Calculations on zirconium niobium telluride (ZrNbTe₄) in P3̄m1 with r²SCAN+rVV10 yield an electronic DOS in a window of about ±0.4 eV centered on the Fermi energy of 0.462 states/eV per atom. Calculations on Ti₃C₂As in P6₃/mmc with r2SCAN yield an electronic DOS in a window of about ±0.4 eV centered on the Fermi energy of 0.418 states/eV per atom. Calculations on a neutral Al-on-Pt antisite in La-Pt-Pd-Al compound LaPtPdAl₂ in P4/nmm (30-atom cell) with TM yield an electronic DOS in a window of about ±0.4 eV centered on the Fermi energy of 0.643 states/eV per atom. Calculations on a neutral Zr-on-Ta antisite in Zr-Ta-Ir compound ZrTaIr₆ in P4/mmm (32-atom cell) with PBEsol yield an electronic DOS in a window of about ±0.4 eV centered on the Fermi energy of 0.600 states/eV per atom. With optB86b-vdW, we obtain for Ti substituting for Sc in Sc2CoAl8 in P4/mmm (1 in 8) an electronic DOS in a window of about ±0.4 eV centered on the Fermi energy of 0.341 states/eV per atom. Calculations on a neutral Sr-on-Ca antisite (site 2 of 2) in strontium calcium yttrium selenide (SrCa₂YSe₄) in P2/m (32-atom cell) with HSE06 yield an electronic DOS in a window of about ±0.4 eV centered on the Fermi energy of 0.242 states/eV per atom. Calculations on a Zr atom occupying a Hf lattice site (11-fold site) in hafnium cobalt phosphide (Hf₆CoP₂) in P31m (1 in 36) with HSE06 yield an electronic DOS in a window of about ±0.4 eV centered on the Fermi energy of 0.473 states/eV per atom. Calculations on a neutral vacant Ga site in Au-Ag-Ga compound Au₅AgGa₂ in I4/mcm (32-atom cell) with r2SCAN yield an electronic DOS in a window of about ±0.4 eV centered on the Fermi energy of 0.257 states/eV per atom. With PBEsol, we obtain for a Ga atom occupying a Zn lattice site (8-fold site) in Y-Ni-Zn compound YNiZn₄ in P6̄m2 (12.5% Ga) an electronic DOS in a window of about ±0.4 eV centered on the Fermi energy of 0.485 states/eV per atom. With WC, we obtain for hafnium titanium selenide (HfTiSe₄) in P2/m an electronic DOS in a window of about ±0.4 eV centered on the Fermi energy of 0.287 states/eV per atom. Calculations on Nb3Te in Pm-3n with optB86b-vdW yield an electronic DOS in a window of about ±0.4 eV centered on the Fermi energy of 0.526 states/eV per atom. As measured, LaFeO3 (Pnma) has an ordered moment of 4 μB (for Fe, 290 K, neutron powder diffraction). Calculations on lanthanum iron oxide (LaFeO₃) in Imma with r²SCAN+rVV10 yield an electronic DOS in a window of about ±0.4 eV centered on the Fermi energy of 0.189 states/eV per atom, an electron spin polarization in an energy window around E_F of -31.43 % and a largest local spin magnetic moment μ_spin of 4.025 μ_B.